DFT results

| compound | space group | case | observed | functional | remark | result |
|---|---|---|---|---|---|---|
| ReZnF₆ | R-3 | (11-20) surface, 12.9 Å thin film | - | HISS | - | largest on-site spin moment 1.851 Bohr magnetons |
| BaSb3 | C2/m | Si substituting for Sb (3-fold site), 1 in 24 | - | DFT-PBEsol | - | electronic DOS in a window of about ±0.4 eV centered on the Fermi energy 0.226 states/eV per atom |
| trirutile-type Bi₂MgO₆ | - | - | optical gap = 1.8 eV (at an unstated temperature, on a degenerate n-type polycrystal) | hybrid DFT (HSE06) | - | calculated largest energy gap near the Fermi level 1.028 eV; calculated energy gap between occupied and unoccupied states 1.028 eV |
| SrIrNiZn | R3m | - | - | DFT-PBEsol | - | lowest zone-center optical phonon frequency (negative if imaginary) 71.01 cm⁻¹ |
| Hf3Zr2TaN6 | P3m1 | neutral Hf-on-Zr antisite (site 2 of 2), 48-atom cell, from the pure elements | - | r2SCAN+rVV10 | - | formation energy 0.04 eV |
| CuCo₃Mg₂O₆ | Pm | - | - | DFT (r2SCAN) | not the ground state | net magnetization 0.83 μB per atom |
| LiCaGaF6 | P312 | neutral F vacancy, 27-atom cell, from the pure elements | - | hybrid DFT (HSE06) | - | formation energy 5.98 eV |
| AlRuCa₂O₆ | Fm-3m | - | - | hybrid DFT (HSE06) | not the ground state | G_Hill 111.7 GPa; VRH Young's modulus 281.2 GPa; C11 344.7 GPa; C12 119.9 GPa; C44 111.2 GPa; largest on-site spin moment 1.779 Bohr magnetons |
| Co₅RuMoTa | Amm2 | - | - | DFT-PBEsol | - | V/N 11.8 Å³ per atom |
| Cd₄CsP₃ | P4/mmm | neutral hydrogen interstitial defect (Hᵢ), 32-atom supercell, referenced to the pure elements | - | TM | doubtful: it includes the strain energy of another functional's geometry | formation energy 0.60 eV |
| cinnabar CdTe | P3₁21 | phosphorus replacing cadmium (P(Cd)), sublattice concentration 1/12 | - | hybrid DFT (HSE06) | doubtful: it includes the strain energy of another functional's geometry | ΔE_sub 3.10 eV |
| Ir₈RhTi₃ | P2/m | - | - | DFT (r2SCAN) | - | mean Ir–neighbor distance (12 nearest neighbors) 2.721 Å |
| Al₆CuTi | P4/mmm | neutral boron interstitial defect (Bᵢ), 32-atom supercell, referenced to the pure elements | - | DFT (LDA) | doubtful: it includes the strain energy of another functional's geometry | formation energy 0.52 eV |
| ReMoS₃Te | Pmn2₁ | atomically thin sheet, 1 ML | - | HSE06+D3(BJ) | doubtful | electron work function 4.68 eV |
| Sn₃Y₅ | I4/mcm | (100) surface, 11.9 Å thin film | - | SevenNet-l3i5 (machine-learned potential) | - | E_surf 0.76 J m-2 |
| Cd2SnO4 | Pbam | C substituting for O (5-fold site), 1 in 16 | - | DFT (r2SCAN) | doubtful | largest on-site spin moment 1.009 Bohr magnetons |
| V2AlN | R-3m | (11-20) surface, 5.7 Å film | - | DFT (r2SCAN) | - | electron work function 3.81 eV |
| Cu2Al3 | P-3m1 | Sn substituting for Cu, 1 in 12 | - | DFT (LDA) | doubtful: it includes the strain energy of another functional's geometry | ΔE_sub 2.71 eV |
| NiAgAl2 | P4/mmm | (110) surface, 8.2 Å film | - | hybrid DFT (HSE06) | doubtful | electronic DOS in a window of about ±0.2 eV centered on the Fermi energy 0.336 states/eV per atom |
| Li₃N | P6/mmm | oxygen replacing nitrogen (O(N)), sublattice concentration 1/8 | - | BLYP+D3(BJ) | doubtful: the moment doesn't fit the electron count, so bands are partly filled on this k-mesh | total spin moment per cell 0.703 Bohr magnetons; largest on-site spin moment 0.059 Bohr magnetons |
| La5Ga4Al | P4/mmm | (101) surface, 3.6 Å film | - | DFT-PBEsol | - | electron work function 3.12 eV |
| Al₄GaIn₃P₈ | Pm | neutral vacant phosphorus site (Va(P)) (site 2 of 8), cell size N_atoms = 32 | - | PBEsol+D3(BJ) | doubtful | total spin moment per cell 0.087 Bohr magnetons; largest on-site spin moment 0.007 Bohr magnetons |
| CuB₂C₈N₈ | C2/m | atomically thin sheet, 1 ML | - | r2SCAN+D3(BJ)-ATM | - | largest on-site spin moment 0.754 Bohr magnetons |
| V₆Ta₇ | R-3m | (10-11) surface, 8.6 Å thin film | - | hybrid DFT (HSE06) | doubtful: it includes the strain energy of another functional's geometry | E_surf 2.88 J m-2 |
| MnK₂H₆ | Fm-3m | (110) surface, 11.4 Å thin film | - | r2SCAN+rVV10 | - | net magnetization 0.33 μB per atom |
| Pt₄Co | - | slab cut parallel to the (10-11) plane, parent-cubic {733} orientation, thickness of about 7 Å, with replacement of the outermost platinum by palladium | - | hybrid DFT (HSE06) | - | electronic DOS in a window of about ±0.2 eV centered on the Fermi energy 0.500 states/eV per atom; spin polarisation of the electronic states near the Fermi level -45.19 %; largest on-site spin moment 2.469 Bohr magnetons |
| BaAlSiF | P4/nmm | (100) surface, 8.4 Å film | - | GW (G₀W₀@r2SCAN) | - | calculated direct band gap 1.071 eV |
| YNiCuZn | R3m | - | - | DFT (LDA) | doubtful: it includes the strain energy of another functional's geometry | E_form -0.31 eV atom⁻¹ |
| CsPbI3 | Cmcm | neutral I-on-Pb antisite, 30-atom cell | - | DFT (r2SCAN) | - | average displacement of first-nearest-neighbor atoms away from the defect site 0.213 Å; max. displacement of host atoms 0.421 Å |
| GaI2 | C2 | (100) surface, 8.2 Å film | - | hybrid DFT (HSE06) | - | VBM depth below vacuum 6.90 eV |
| GdSr₂O₄ | Pbam | (100) surface, 6.1 Å thin film | - | DFT (r2SCAN) | - | E_surf 1.32 J m-2 |
| CuIr₈ | I4/mmm | (110) surface, 5.7 Å thin film | - | DFT-PBEsol | - | electron work function 5.54 eV |